Computed values

| Crystal | Symmetry | Theory | Cell volume per atom [Å³/atom] | expt. |
|---|---|---|---|---|
| trigonal ZnTiS2Cl2 | P-3m1 | HSEsol | 21 | - |
| tetragonal Cs2CuPdF6 | I4/mmm | r2SCAN+rVV10 | 16 | - |
| rhombohedral Sc5Ta3N6 | R-3m | r²SCAN | 12 | - |
| rhombohedral Sr4CaO5 | R-3m | HSE06 | 16 | - |
| Au3SeBr | R3m | r2SCAN+D4 | 27 | - |
| monoclinic ZnFeOCl3 | P2_1 | r2SCAN+U+rVV10 | 23 | - |
| cubic Li3AsSe4 | P-43m | r²SCAN | 24 | - |
| cubic Nb3W | Pm-3n | GGA-PBE | 18 | - |
| orthorhombic CoTeI | Pmmn | r2SCAN+rVV10 | 26 | - |
| hexagonal ScMoC2 | P6_3/mmc | r²SCAN | 12 | - |
| monoclinic KCu2ClF5 | Cc | r2SCAN+rVV10 | 16 | - |
| monoclinic Ti5Sn2S12 | C2/m | r2SCAN+rVV10 | 22 | - |
| RuO(AsO4) | P4/n | r²SCAN | 11 | - |
| orthorhombic GaIrI6 | F222 | r2SCAN+D4 | 35 | - |
| Th3Mn2Co3Al | Amm2 | r²SCAN | 19 | - |
| tetragonal GdTa2Ge2 | P4/mmm | r²SCAN | 20 | - |
| orthorhombic Cu2MnFeS4 | Pmn2_1 | r²SCAN | 19 | - |
| tetragonal La2LuSi2 | P4/mbm | r²SCAN | 26 | - |
| tetragonal KNiCoS2 | I-4m2 | r²SCAN | 18 | - |
| L21 Ni2TiGa | - | r²SCAN | 12 | volume = 12.71 Å³/atom (diffraction) |
| rhombohedral KSnS2 | R-3m | r²SCAN | 26 | volume = 24.89 Å³/atom (diffraction) |
| hexagonal KHgPb | P6_3/mmc | r²SCAN | 31 | - |
| hexagonal URh3Be2 | P6/mmm | GGA-PBE | 14 | - |
| monoclinic MnOsO4 | C2/m | r2SCAN+U | 11 | - |
| monoclinic RbCa2InBr6 | P2_1/m | r2SCAN+rVV10 | 32 | - |
| (SBrF2)(BF4) | P-1 | r2SCAN+D4 | 16 | - |
| rhombohedral CsAsS2 | R3m | r²SCAN | 39 | - |
| triclinic PbAs2S12 | P1 | GGA-PBE | 33 | - |
| BaRhF8 | P-1 | r²SCAN | 14 | - |
| BaCdZn | Pnma | r²SCAN | 29 | - |
| rhombohedral La4MgO4Te3 | R-3m | r²SCAN | 23 | - |
| trigonal HfNS | P-3m1 | r²SCAN | 16 | - |